Computed values

Experimentally, unstrained PbO (P4/nmm) has a smallest direct gap of 2.84 eV (300 K, optical absorption). With MS2, we obtain for PbO in Pmn21 (on the lattice of SnO) a theoretical smallest direct gap of 1.682 eV.
Calculations on SnSi5C4Ge2 in Pmm2, #25 with GFN1-xTB (tight binding) (remark: doubtful: the gap is so narrow that the bands may be crossed or inverted) yield a theoretical smallest direct gap of 0.296 eV.
With GW (G0W0@PBE), we obtain for ordered Cd0.5Zn0.5S in P-4m2, #115 a theoretical smallest direct gap of 2.412 eV.
Calculations on InPS2Te2 in C2, #5 (under biaxial strain of -3% in the (001) plane, other dimensions fixed) with r²SCAN+D3(BJ) yield a theoretical smallest direct gap of 0.509 eV.